SnSbTe$_{3}$ [P2$_{1}$/m], lattice parameters set to GeSbTe$_{3}$ values
functional: r²SCAN+rVV10
mean distance to the nearest neighbour: 2.964 Å
mean distance from the Sn site to its 6 nearest neighbours: 3.022 Å

MgPdGa [P-6m2]
functional: HSE06
formation energy: -0.7 eV/atom

TaMo3CN3 [P3m1]
functional: SevenNet-0 (machine-learned potential)
lowest optical phonon at the zone centre (negative if imaginary): 22.79 cm⁻¹

RbLiZnS2 [C2/c], +1.5% biaxial strain in the (100) plane
functional: HSE06
theoretical band gap: 3.7 eV

Ti$_{2}$TaN$_{3}$ [P6$_{3}$mc], lattice parameters set to TaW$_{2}$N$_{3}$ values
functional: vdW-DF-cx
density of states within about 0.4 eV of the Fermi level: 0.614 states/eV per atom
spin polarisation near the Fermi level: -2.34 %
largest spin moment on one atom: 0.426 μB

GaNbO$_{4}$ (gallium niobate) [I$\bar{4}$m2]
functional: PET-OMat-S+D3(BJ) (machine-learned potential)
remark: without LO-TO splitting
highest zone-center phonon: 663 cm-1

ZnGeP$_{2}$ (zinc germanium phosphide) [P$\bar{4}$m2]
functional: PET-OMat-S (machine-learned potential)
mean lattice thermal conductivity at 300 K: 46.25 W/(m K)
lattice thermal conductivity across the c axis at 300 K: 48.41 W/(m K)
lattice thermal conductivity along the c axis at 300 K: 41.93 W/(m K)
mean lattice thermal conductivity at 300 K with a single isotope of each element: 52.81 W/(m K)
measured: ZnGeP2 (I-42d): thermal conductivity = 35 W/(m K) (in the basal plane, 300 K); ZnGeP2 (chalcopyrite, I-42d): thermal conductivity = 0.35 W/(cm K) (single crystal), thermal conductivity = 36 W/(m K) (single crystal, along c)

Ag2CdI4 [I-42m]
functional: r²SCAN+D4
volume: 37 Å³/atom

K$_{3}$SH [Pm$\bar{3}$m]
functional: HSE06
lowest optical phonon at the zone centre (negative if imaginary): 35.46 cm⁻¹

W$_{2}$Nb$_{2}$VTaC$_{6}$ [Amm2]
functional: PBEsol
transverse speed of sound in a polycrystal: 4.350 km/s
elastic Debye temperature: 658.1 K

K3LuV2O8 [P-3m1]
functional: PBEsol
remark: without LO-TO splitting
highest zone-center phonon: 954 cm-1

In$_{4}$PtNiCa$_{2}$ [Amm2]
functional: v2-sregTM
density of states within about 0.2 eV of the Fermi level: 0.421 states/eV per atom

Li2O [P42/mnm], +1% biaxial strain in the (001) plane
functional: LDA
energy relative to the unstrained cell: 0.783 meV/atom
mean in-plane stress, positive in tension: 1.366 GPa

CrV$_{3}$Ti$_{2}$ [R$\bar{3}$m]
functional: MACE-MPA-0 (machine-learned potential)
remark: doubtful: it relaxed to a cell whose proportions differ from the given one's by over 8%
elastic constant C44: 63.22 GPa
Poisson's ratio (Hill average): 0.332
longitudinal speed of sound in a polycrystal: 6.299 km/s
transverse speed of sound in a polycrystal: 3.163 km/s
elastic Debye temperature: 431.5 K

MnTe (manganese telluride) [Cmc2$_{1}$]
functional: GAM
volume: 34 Å³/atom
measured: MnTe (P63/mmc): volume = 24.89 Å³/atom (diffraction)

CBrN [Pmmn], at 2 GPa
functional: LDA
volume: 16 Å³/atom

HgMg$_{2}$Te$_{3}$ [Cc]
functional: HSE06
volume: 34 Å³/atom

Mo$_{3}$TaZr$_{2}$ [P2/m]
functional: LAK
density of states within about 0.2 eV of the Fermi level: 0.993 states/eV per atom

Zn$_{2}$YSi [Amm2]
functional: PBEsol
formation energy: -0.4 eV/atom

ordered In$_{0.25}$Ga$_{0.75}$As$_{0.5}$Sb$_{0.5}$ [R3m]
functional: PET-OMat-S (machine-learned potential)
formation energy: -0.2 eV/atom

Se2S [C2], -0.5% biaxial strain in the (010) plane
functional: HSE06+D3
lowest optical phonon at the zone centre (negative if imaginary): 86.25 cm⁻¹

B11 AgTi [P4/nmm]
functional: r2SCAN
remark: doubtful: the average over energy may be far from the value at the Fermi level itself, and can even change the other way
density of states within about 0.2 eV of the Fermi level: 0.411 states/eV per atom

In$_{5}$Au [P4/mmm]
functional: r2SCAN
formation energy: 0.0 eV/atom

ZnNbTa [P4/nmm]
functional: SG4
theoretical band gap: 0.0 eV